First-principles data

Crystal	Symmetry	System	Theory	Remark	Highest optical phonon frequency at Γ [cm-1]	observed
barium calcium tungsten oxide	#87	-	GGA-PBEsol	without LO-TO splitting	814	highest zone-centre phonon = 834 cm⁻¹ (powder, Raman)
NbBGe2	#156	fixed VBGe2 cell	GGA-PBEsol	without LO-TO splitting	440	-
SiSn	#51	(001)-plane biaxial strain: -2.4%	GFN1-xTB (tight binding)	without LO-TO splitting	484	-
indium monoarsenide	-	(001)-plane biaxial strain: +1%	PET-OMat-S (machine-learned potential)	without LO-TO splitting	197	unstrained InAs (zincblende, F-43m): highest zone-centre phonon = 217.4 cm⁻¹ (300 K, polarized micro-Raman)
ThAu	Cmcm	-	MACE-MPA-0 (machine-learned potential)	without LO-TO splitting	101	-
cubic niobium(IV) carbide	-	-4.5% biaxial strain parallel to (111), zero out-of-plane strain	MACE-MPA-0 (machine-learned potential)	without LO-TO splitting	553	unstrained NbC (Fm-3m): zone-centre TO phonon = 17 THz (zone-centre optical mode, TO and LO not distinguished)
Ni2Pd2GeSi3	#6	-	PET-OMat-S (machine-learned potential)	without LO-TO splitting	370	-
CrTi2ZrN4	#10	-	PET-OMat-S (machine-learned potential)	without LO-TO splitting	614	-
marcasite-type iron diphosphide	#58	+4.5% biaxial strain parallel to (001), zero out-of-plane strain	GGA-PBEsol	without LO-TO splitting	425	-
titanium orthosilicate	#65	(010)-plane biaxial strain: -0.75%	PET-OMat-S (machine-learned potential)	without LO-TO splitting	842	-
CuAu-type InGaP2	-	-	SevenNet-l3i5 (machine-learned potential)	without LO-TO splitting	335	InGaP2 (alloy, F-43m): highest zone-centre phonon = 372 cm⁻¹ (infrared transmission)
Al2AsSb	Pmm2	-	SevenNet-0+D3(BJ) (machine-learned potential)	without LO-TO splitting	336	-
CuIn2O4	#227	-	MACE-MPA-0 (machine-learned potential)	without LO-TO splitting	476	-
CoPt3Ge2Si2	#6	-	MACE-MPA-0 (machine-learned potential)	without LO-TO splitting	345	-
LiNbO3-type magnesium metasilicate	-	uniaxial strain ε = -2.4% along [1-100]	rigid-ion Morse (force field)	without LO-TO splitting	957	unstrained MgSiO3 (R-3): highest zone-centre phonon = 802 cm⁻¹ (powder, 293 K, Raman spectroscopy)
FeAu2Ni	#123	-	EAM (force field)	not the ground state; without LO-TO splitting	204	-